Calculated properties

Calculations on cubic Ru3Si [Fm-3m, no. 225] with DFT (PBEsol) yield an atomic volume of 13.3 Å3/atom.

Calculations on monoclinic CuCrTe2 [Cm, no. 8] with DFT-LDA (remark: not the ground state) yield a net spin moment of 0.00 μB per atom.

With DFT (PBEsol), we obtain for tetragonal CoSn4 [P4/nbm, no. 125] (+1% biaxial strain in the (001) plane) (remark: doubtful) a D(E) averaged from about 0.2 eV below to about 0.2 eV above EF of 0.436 states/eV per atom and a strain energy per atom of 2.499 meV/atom.

Calculations on monoclinic NiIrGe2 [P2_1/m, no. 11] with HSE06 hybrid DFT yield a computed energy gap of 0.00 eV.

Experiment gives unstrained BiNbO4 (P-1) a band gap of 3.36 eV (powder, diffuse reflectance). With DFT (PBEsol), we obtain for monoclinic BiNbO4 (bismuth orthoniobate) [C2/c, no. 15] (+0.75% biaxial strain in the (010) plane) a computed lowest direct band-gap energy E_dir of 2.661 eV.

Calculations on LaNi2N4 [I41/a] with r2SCAN meta-GGA yield a ρ_calc of 6.402 g/cm³, a mean distance to the closest neighbouring atom of 1.917 Å, an a of 5.709 Å, a c-axis lattice parameter of 9.943 Å and an average distance from the N site to its 2 nearest neighbors of 1.840 Å.

Calculations on La4Ga2O [I4/mmm] with DFT (PBEsol) yield a lowest ω_opt(Γ) (< 0 if imaginary) of 24.48 1/cm.

Calculations on hexagonal Ti3Zr3VBi2 [P-62m, no. 189] with r2SCAN+SOC yield a D(E) averaged from about 0.2 eV below to about 0.2 eV above EF of 0.923 states/eV per atom.

With PET-OMat-S (machine-learned potential), we obtain for tetragonal AuCu2Ag [P4/mmm, no. 123] a formation energy per atom of 0.00 eV/atom.

Calculations on HfRuI6 [P-31m] with DFT-LDA yield an elastic stiffness constant C33 of 54.07 GPa, an elastic stiffness constant C44 of 11.49 GPa and a VRH Poisson's ratio of 0.241.

Calculations on monoclinic C4H8N2S2 [C2/c, no. 15] (at 2 GPa) with HISS yield a computed lowest direct band-gap energy E_dir of 5.771 eV.

With r2SCAN meta-GGA, we obtain for orthorhombic TiRu4Ge3 [Pmmm, no. 47] an atomic volume of 13.8 Å3/atom.